According to PBEsol, FePd (iron palladium) (R-3m) (AFM stacking of FM (10-11) layers) has a mean atomic volume of 13 Å³ per atom.

At the PBE+D3(BJ) level, W2S3Te (P3m1) shows a mean atomic volume of 19 Å³ per atom.

At the PET-MAD-S 1.6 (machine-learned potential) level, TaSiCSn (P3m1) shows a mean atomic volume of 17 Å³ per atom.

At the PBEsol level, alabandite (manganese sulfide) (remark: not the ground state) shows a mean atomic volume of 15 Å³ per atom. As measured, it has a volume of 17.82 Å³/atom (diffraction).

At the SevenNet-l3i5 (machine-learned potential) level, NaBiS2 (sodium bismuth sulfide) (R-3m) shows a mean atomic volume of 24 Å³ per atom.

According to PET-OMat-S+D3(BJ) (machine-learned potential), Hf2N2ClBr (Pmm2) has a mean atomic volume of 20 Å³ per atom.

At the r2SCAN level, PtMg (P213) shows a mean atomic volume of 16 Å³ per atom.

At the CHGNet 0.3.0 (machine-learned potential) level, hcp Hf (P63/mmc) shows a mean atomic volume of 22 Å³ per atom. In experiments on it, the volume is 22.35 Å³/atom (diffraction).